Simulation summary

Calculations on a F atom occupying an O lattice site (site 4 of 5) in titanium orthosilicate (TiSiO4) (space group C2, #5) (with 12.5% fluorine) with GGA-PBE yield an a of 5.782 angstrom, a cell length b of 9.991 angstrom, a length of lattice vector c of 8.973 angstrom, a mean distance between the dopant and its 2 nearest neighbours of 1.775 angstrom and a relative change in volume per atom of 3.794 %.

Calculations on an As atom occupying a Se lattice site (site 1 of 3) in S2Se3TeZn6 (space group P3m1, #156) (1-in-9 replacement) with r²SCAN yield an a of 3.977 angstrom, a length of lattice vector c of 19.74 angstrom, a mean distance between the dopant and its 4 nearest neighbours of 2.383 angstrom and a relative change in volume per atom of -0.222 %.

With GGA-PBE, we obtain for a Bi atom occupying a Se lattice site in BaMgSe2 (space group R-3m, #166) (1-in-14 replacement) an a of 4.375 angstrom, a length of lattice vector c of 21.09 angstrom, a mean distance between the dopant and its 3 nearest neighbours of 3.037 angstrom and a relative change in volume per atom of 2.587 %.

With GGA-PBEsol, we obtain for an Ir atom occupying a Rh lattice site in H4Li4Rh (space group I4/m, #87) (1-in-4 replacement) an a of 6.219 angstrom, a length of lattice vector c of 4.042 angstrom, a mean distance between the dopant and its 4 nearest neighbours of 1.698 angstrom and a relative change in volume per atom of 0.400 %.

With PBE+D3(BJ), we obtain for an In atom occupying a Mo lattice site (next to 6 Se) in Mo2Se3Te (space group P3m1, #156) (1-in-8 replacement) an a of 3.409 angstrom, a length of lattice vector c of 12.78 angstrom, a mean distance between the dopant and its 6 nearest neighbours of 2.692 angstrom and a relative change in volume per atom of 3.271 %.

Calculations on a Ga atom occupying a Si lattice site (site 3 of 11) in GeSi11 (space group Cm, #8) (1-in-33 replacement) with GGA-PBEsol yield an a of 14.34 angstrom, a cell length b of 3.837 angstrom, a length of lattice vector c of 9.204 angstrom and a relative change in volume per atom of 0.260 %.

Calculations on Cu3Rh (space group Cmmm, #65) with GGA-PBEsol yield an a of 5.208 angstrom, a cell length b of 7.139 angstrom, a length of lattice vector c of 2.591 angstrom, a crystal density of 10.12 g cm⁻³, a mean nearest-neighbour (NN) spacing of 2.561 angstrom and an average nearest-neighbor distance around Cu (CN = 12) of 2.573 angstrom.

With r²SCAN, we obtain for a Ga atom occupying a Ge lattice site in C2GeSi (space group P-4m2, #115) (1-in-8 replacement) an a of 3.155 angstrom, a length of lattice vector c of 4.476 angstrom, a mean distance between the dopant and its 4 nearest neighbours of 2.012 angstrom and a relative change in volume per atom of 0.327 %.

In experiments on HfTiO4 (Pbcn), the density is 7.21 g/cm³. Calculations on hafnium titanate (HfTiO4) (space group I-4m2, #119) with GGA-PBE yield an a of 3.911 angstrom, a crystal density of 6.213 g cm⁻³, a mean nearest-neighbour (NN) spacing of 1.997 angstrom and an average nearest-neighbor distance around Hf (CN = 6) of 2.071 angstrom.

Experiment gives AgF2 (Pbca) a = 5.568, b = 5.831, c = 5.101 Å (orthorhombic Pbca, single crystal, single-crystal X-ray diffraction, on the paper's own axes) and a density of 5.942 g/cm³ (orthorhombic). With PBE+D3(BJ), we obtain for orthorhombic silver difluoride an a of 5.258 angstrom, a cell length b of 5.679 angstrom, a length of lattice vector c of 5.805 angstrom, a crystal density of 5.589 g cm⁻³, a mean nearest-neighbour (NN) spacing of 2.102 angstrom and an average interlayer distance d of 2.902 angstrom.

Calculations on PtSSe3Sn (space group P3m1, #156) with PBE+D3(BJ) yield an a of 7.543 angstrom and a length of lattice vector c of 10.67 angstrom.

Calculations on a P atom occupying a Ge lattice site in Ge2PbSn (space group P-4m2, #115) (with 25% phosphorus) with GGA-PBE yield an a of 4.490 angstrom, a length of lattice vector c of 6.317 angstrom, a mean distance between the dopant and its 4 nearest neighbours of 2.706 angstrom and a relative change in volume per atom of 0.184 %.

With PBE+D3(BJ), we obtain for MoReS4 (space group C2/m, #12) an a of 24.68 angstrom, a cell length b of 3.115 angstrom, a length of lattice vector c of 5.444 angstrom, a crystal density of 6.674 g cm⁻³, a mean nearest-neighbour (NN) spacing of 2.387 angstrom and a cell angle beta (conventional cell) of 102.6 deg.

Calculations on MnCr2S4 (space group I41/amd) with LDA yield an a of 6.831 angstrom and a length of lattice vector c of 9.743 angstrom.

With GGA-PBEsol, we obtain for a Se atom occupying a S lattice site (next to 2 Sc and 2 Zr) in As2S2Sc2Zr (space group Pmmm, #47) (1-in-8 replacement) an a of 5.197 angstrom, a cell length b of 5.263 angstrom, a length of lattice vector c of 5.321 angstrom, a mean distance between the dopant and its 4 nearest neighbours of 2.706 angstrom and a relative change in volume per atom of 0.783 %.

Calculations on Cd2HgTe3 (space group Pm, #6) with r²SCAN yield an a of 8.033 angstrom, a cell length b of 4.647 angstrom, a length of lattice vector c of 11.37 angstrom, a crystal density of 6.327 g cm⁻³, a mean nearest-neighbour (NN) spacing of 2.840 angstrom and a cell angle beta (conventional cell) of 90.05 deg.